## MoHfP2 (space group P-3m1), +2.4% uniaxial strain along [11-20]
optB88-vdW results
theoretical energy gap: 0.00 eV

## PbAuNd (space group P-3m1)
WC results
DOS within ~0.2 eV of E_F: 5.496 states/eV per atom
spin polarization P close to the Fermi level: 88.05 %
maximum local spin moment: 3.451 μ_B

## ordered Ba0.5Ca0.5Pd2P2 (space group I4/mmm)
PET-OMAD-S (machine-learned potential) results
G_VRH: 45.18 GPa
E_VRH: 118.8 GPa
second-order elastic constant C11: 175.2 GPa
second-order elastic constant C12: 77.30 GPa
second-order elastic constant C13: 64.02 GPa
second-order elastic constant C33: 204.1 GPa

## AlTaHfC (space group P-3m1)
PET-MAD-S 1.6 (machine-learned potential) results
B_0: 151 GPa

## ordered Ge0.25Sn0.75O2 (space group Immm)
r²SCAN+rVV10 results
directionally averaged hole effective mass (harmonic mean): 1.389 m_e

## TiGdO2S (space group P4/mmm)
MACE-MPA-0 (machine-learned potential) results
remark: without LO-TO splitting
highest phonon wavenumber at q = 0 (without LO–TO splitting): 449 cm-1

## lonsdaleite germanium
optB86b-vdW results
remark: doubtful: the k-mesh, or the interpolation on it, may be too coarse; without LO-TO splitting
highest phonon wavenumber at q = 0 (without LO–TO splitting): 278 cm-1
experiment: highest zone-centre phonon = 299 cm⁻¹ (4-layer polytype, powder, Raman)

## TlCsI3 (space group Pm-3m)
DFT-PBEsol results
heat of formation: -1.27 eV per atom

## PtNi2 (space group I4/mmm)
DFT-r2SCAN results
net spin moment: 0.64 μB per atom

## AlMgLuC2 (space group P-4m2)
DFT-PBE results
crystal density: 5.521 g cm⁻³
mean nearest-neighbor separation: 2.237 Å
lattice constant a: 3.668 Å
c-axis length: 5.594 Å
average Mg-site bond length (4 nearest neighbors): 2.188 Å

## VSSe (space group P-6m2), FM spin arrangement
vdW-DF-cx results
net spin moment: 0.24 μB per atom

## ordered Hf0.25Zr0.75N (space group C2/m)
LAK results
DOS within ~0.2 eV of E_F: 0.310 states/eV per atom

## Mo2VCsO8 (space group P-3m1), at 8 gigapascals
HSE03 results
maximum local spin moment: 1.639 μ_B

## w-boron nitride (space group P6_3mc), +3.38% [1-100]/[11-20] shear strain
DFT-PBEsol results
remark: without LO-TO splitting
highest phonon wavenumber at q = 0 (without LO–TO splitting): 1120 cm-1
experiment: unstrained BN (hexagonal, AA' stacking, P63/mmc): highest zone-centre phonon = 1366 cm⁻¹ (Raman spectroscopy)

## FeCaOS (space group Cmc2_1), -1.5% (001) biaxial strain, out-of-plane dimension fixed
DFT-PBE results
maximum local spin moment: 2.946 μ_B
strain energy E_s: 4.344 meV atom⁻¹
mean biaxial stress (tension positive): -2.648 GPa

## Cu2NiTi3S8 (space group R-3m), -0.8% biaxial strain in the (0001) plane
DFT-PBE results
DOS within ~0.4 eV of E_F: 0.421 states/eV per atom
spin polarization P close to the Fermi level: 10.94 %
maximum local spin moment: 0.749 μ_B
strain energy E_s: 1.179 meV atom⁻¹
mean biaxial stress (tension positive): -1.190 GPa